Computed values

Task: estimate the DFT-PBEsol result for defect chalcopyrite Al₂CdSe₄ (space group #82) (biaxial ε_∥ = +1.6%, (001) plane).
Answer: volume 25.6 Å³ per atom
Experimentally, unstrained Al2CdSe4 (I-4) has a volume of 25.20 Å³/atom (diffraction).